Q: What does PBEsol+D3(BJ) give for GaAl4P5 (I-4)?
A: The hole effective mass (harmonic mean over directions) is 0.312 m_e.

Task: estimate the GGA-PBEsol result for a germanium-for-indium substitution (next to 1 Bi and 3 Sb) in In3SbBi2 (P3m1) (16.7% Ge).
Answer: a-axis length 4.721 Å, cell length c 11.23 Å, mean dopant-site bond length (CN = 4) 2.775 Å and per-atom volume change ΔV/V_0 -1.749 %

Q: What does GGA-PBEsol give for the (010) facet of orthorhombic PdSi (6.8 Å film)?
A: The work function Φ is 4.6 eV.

Q: What does AM05 give for the (111) surface of W (Im-3m) (21.1 Å film) (remark: doubtful: it includes the strain energy of another functional's geometry)?
A: The surface energy γ is 3.9 J/m2.
In experiments on W (Im-3m), the mean surface energy is 2.9 J/m² (crystal-vapor).

Q: What does GGA-PBE give for the (111) facet of Ni (Fm-3m) (10.2 Å film)?
A: The net magnetic moment μ is 0.6 Bohr magnetons per atom.

Q: What does SevenNet-0 (machine-learned potential) give for Ta3NbN4O4 (Cm)?
A: The K_0 is 199 GPa.

Q: What does GGA-PBE give for the (100) facet of MgZn4O5 (I-4) (3.6 Å film)?
A: The ionisation energy is 6.2 eV.

Q: What does GGA-PBE give for a mercury-for-aluminum substitution in Ta4AlC3 MAX phase (25% Hg)?
A: The D(E) averaged from about 0.4 eV below to about 0.4 eV above E_F is 0.291 states/eV per atom.

Task: estimate the GGA-PBEsol result for the (110) facet of coloradoite (HgTe) (11.6 Å film).
Answer: average nearest-neighbor distance 2.775 Å, z_max − z_min of the slab's atomic positions 9.612 Å and shortest interatomic distance d_min 2.753 Å

Q: What does GGA-PBE give for HfZr3CN3 (I4mm)?
A: The D(E) averaged from about 0.4 eV below to about 0.4 eV above E_F is 0.274 states/eV per atom.

Task: estimate the r²SCAN result for TiMoC (I-4m2).
Answer: D(E) averaged from about 0.4 eV below to about 0.4 eV above E_F 0.571 states/eV per atom

Task: estimate the HSE result for a vanadium-for-tellurium substitution in Li2ZrTeO6 (R3) (1 in 4).
Answer: calculated largest eigenvalue gap in the neighborhood of the Fermi level 3.106 eV, calculated gap between the highest occupied and lowest unoccupied levels 0.667 eV, net spin magnetization integrated over the cell 1 Bohr magnetons and highest spin magnetic moment among all atomic sites 0.272 Bohr magnetons
Experimentally, undoped Li2ZrTeO6 (R3) has a band gap of 4.08 eV.

Task: estimate the PBE+D3 result for Ge3Si2C (Imm2).
Answer: formation energy per atom 0.3 eV per atom

Q: What does revPBE give for the (001) surface of B20 RuGe (P213) (9.7 Å film)?
A: The work function Φ is 4.3 eV.

Q: What does GGA-PBE give for the (100) facet of In3Al2As2Sb3 (Imm2) (8.9 Å film)?
A: The calculated bandgap is 0.8 eV.

Task: estimate the GGA-PBE result for the (10-11) surface of hcp Cd (P63/mmc) (14.3 Å film) (remark: doubtful: the cells may differ in a second way, such as a distortion that only some of them made, so their differences needn't come from the stated change).
Answer: surface energy γ 0.4 J/m2
Experimentally, Cd (phase not stated) has a mean surface energy of 0.67 J/m² (573 K).